First-principles data

crystal	space group	system	experimental value	theory	remark	result
Ti2VSi2	P4/mbm	-1% uniaxial strain along [110]	-	DFT-r2SCAN	-	lattice constant a 6.418 Å; lattice constant c 3.488 Å; density 4.689 g/cm³; mean distance to the nearest neighbour 2.446 Å; shortest distance from Ti to its first shell of neighbours 2.498 Å; longest distance from Ti to its first shell of neighbours 2.625 Å
zinc-blende GaAs	F-43m	+3.6% uniaxial strain along [111]	unstrained GaAs (F-43m): volume 22.59 Å³/atom (diffraction)	DFT (LDA)	-	volume 23.0 Å³/atom
HfZrPt2Ga4	Amm2	-	-	DFT-PBEsol	-	volume 16.4 Å³/atom
CdSe	R3m	-	-	DFT-PBEsol	without LO-TO splitting	highest zone-center phonon frequency 197 cm-1
In5Ga2Sb7	R3m	-	-	PET-OMAD-S (machine-learned potential)	-	shear modulus (Hill average) 21.33 GPa; Young's modulus (Hill average) 54.78 GPa; elastic constant C11 73.61 GPa; elastic constant C12 25.93 GPa; elastic constant C13 25.38 GPa; elastic constant C33 80.45 GPa
RbO4Cl	I-42m	-	RbO4Cl (Pnma): formation enthalpy -437.19 kJ/mol (298 K)	MS2	-	formation energy -0.68 eV/atom
PbGaAlS4	P4/nbm	-	-	r2SCAN+rVV10+SOC	-	volume 23.0 Å³/atom
HfTaMo2	P4/mmm	-	-	PBEsol+DMFT	-	largest lasting moment of a d shell in the paramagnet 0.164 μB; largest instantaneous moment of a d shell 1.760 μB; mass enhancement of the quasiparticles 1.103
BaZnCu	P-6m2	-	-	DFT-r2SCAN	-	resistivity from phonons at 300 K (in the basal plane) 22.36 μΩ cm; resistivity from phonons at 300 K (along c) 33.47 μΩ cm; electron-phonon coupling constant λ 0.502; electrons' mean free path at 300 K 6.266 nm
SrP2O6	P-31m	-	-	DSH	-	computed smallest direct gap 10.01 eV
TaPd5	C2/m	-	-	DFT-PBEsol	-	volume 14.8 Å³/atom
MgCdPd3Si	R3m	+1.6% uniaxial strain along [1-100]	-	MACE-MPA-0 (machine-learned potential)	without LO-TO splitting	highest zone-center phonon frequency 327 cm-1
ordered In2S0.5Se0.5	C2/m	+2% biaxial strain in the (001) plane	-	DFT-HSE06	-	computed band gap 0.00 eV
ZnSiO3 ilmenite	-	-2.25% uniaxial strain along [1-100], other dimensions held	-	DFT-PBEsol	-	lowest optical phonon at the zone centre (negative if imaginary) 148.6 cm⁻¹
Sr2CaSnTe2Se2	P2/m	+1.2% shear strain between [001] and [010]	-	DFT-PBEsol	without LO-TO splitting	highest zone-center phonon frequency 213 cm-1
Ca3La2	R-3m	at 8 GPa	-	HISS	-	computed band gap 0.00 eV
YScSe2O6F2	Pm	-	-	OFR2	-	computed smallest direct gap 3.848 eV
ReCoGe	P6_3/mmc	-	-	PET-OMat-S (machine-learned potential)	without LO-TO splitting	highest zone-center phonon frequency 262 cm-1
SrYAl3Ga	R3m	-	-	vdW-DF2	-	density of states within about 0.4 eV of the Fermi level 0.549 states/eV per atom; energy of mixing from SrYAl4 and SrYGa4 in the F-43m structure 1.516 meV/atom
GeSb4STe6	P-3m1	-	-	r2SCAN+rVV10	doubtful: the gap is so narrow that the bands may be inverted	mean electron effective mass 0.12 m_e
HfZr2TiO8	P-42m	-1% biaxial strain in the (100) plane	-	DFT-r2SCAN	-	volume 10.7 Å³/atom
Hf2ZrSeS5	Cm	-	-	DFT-PBEsol	-	formation energy -1.49 eV/atom
K2NaH2F	Cm	-	-	GW (G0W0@r2SCAN)	-	computed smallest direct gap 6.450 eV
Sr2FeWO6	Fm-3m	-	Sr2FeWO6 (P21/c): ordered moment 3.86 μB (for Fe, 10 K, neutron powder diffraction)	v2-sregTM	doubtful: the run may have ended in a false, metastable or unconverged electronic or spin state	density of states within about 0.2 eV of the Fermi level 0.615 states/eV per atom; spin polarisation near the Fermi level -32.37 %; largest spin moment on one atom 1.713 μB